First-principles data

At the DFT-PBE level, trigonal ordered Sn₀.₃₇₅Ge₀.₃₇₅Si₀.₂₅ (P3m1, trigonal) (pressure: 6 GPa) shows a lattice parameter along the a axis of 4.078 Å, a c of 13.70 Å, a calculated density of 5.304 g/cm³, a mean nearest-neighbor separation of 2.485 Å, a shortest Sn–neighbor distance in the first coordination shell of 2.547 Å and a longest Sn bond length in the first coordination shell of 2.743 Å.
At the DFT-r2SCAN level, tetragonal ScP₂S₄I (P4/mmm, tetragonal) (pressure: 3 GPa) shows an atomic volume of 23.3 Å³/atom.
At the PET-MAD-S 1.6 (machine-learned potential) level, BiSbTe3 (Cc) shows an atomic volume of 35.4 Å³/atom.
According to DFT-PBEsol, trigonal GaB₃As₂Sb₂ (P3m1, trigonal) (-1.6% uniaxial strain parallel to [0001]) has a mean transverse strain ε_trans of 0.206 %.
According to DFT-PBEsol, cubic ordered Ba₀.₅Sr₀.₅ZrO₃ (Fm3̄m, cubic) (+1.6% equibiaxial strain in (111)) has a calculated E_gap of 2.99 eV.
At the rVV10 level, orthorhombic CdSn₅S₆ (Cmm2, orthorhombic) shows a formation energy from the elements of -0.46 eV per atom.
According to PET-OMAD-S+D3(BJ) (machine-learned potential), CdZn3Se3Te (Pmm2) (+1.8% shear strain between [010] and [100]) has a ΔE vs. the undeformed cell of 0.351 meV atom⁻¹ and a shear component of the stress tensor of 0.248 GPa.
At the PET-OMAD-S (machine-learned potential) level, Zr2CN (R-3m) (+0.75% biaxial strain in the (0001) plane) shows a ΔE vs. the undeformed cell of 1.870 meV atom⁻¹ and a half-trace of the in-plane stress tensor (compression negative) of 3.247 GPa.
In the lab, unstrained NiFe (alloy, Fm-3m) shows an ordered moment of 2.6 μB (for Fe, neutron diffuse scattering). According to DFT-PBE, rhombohedral NiFe (R3̄m, rhombohedral) (-1% uniaxial strain parallel to [0001]) has a DOS near EF (about ±0.2 eV) of 0.844 states/eV per atom, an average vF of 3.700 10⁵ m/s, a spin polarisation in the vicinity of the Fermi level of -60.04 % and a largest local magnetic moment (spin contribution) of 2.558 Bohr magnetons.
When Be2C (Fm-3m) is measured, a = 4.34 Å (CaF2 type) and the density is 2.43 g/cm³ (antifluorite). According to DFT-r2SCAN, Be2C (Fm-3m) has a lattice parameter along the a axis of 4.321 Å, a calculated density of 2.473 g/cm³, a mean nearest-neighbor separation of 1.871 Å, a shortest Be–neighbor distance in the first coordination shell of 1.871 Å and a longest Be bond length in the first coordination shell of 1.871 Å.
According to DFT (LDA), orthorhombic ordered Si₀.₅Ge₀.₅ (Ama2, orthorhombic) (sheared by +3% between the [001] and [010] axes) has a wavenumber of the lowest-lying optical phonon at the Brillouin zone centre (negative if imaginary) of 70.85 cm-1.
According to DFT-PBEsol, cubic LiPtGa₂ (Fm3̄m, cubic) has a DOS near EF (about ±0.2 eV) of 0.224 states/eV per atom, an average vF of 10.81 10⁵ m/s, an intraband plasma frequency ωp (isotropic average) of 7.141 eV and a direction-averaged ρλ of 11.09 10⁻¹⁶ Ω m².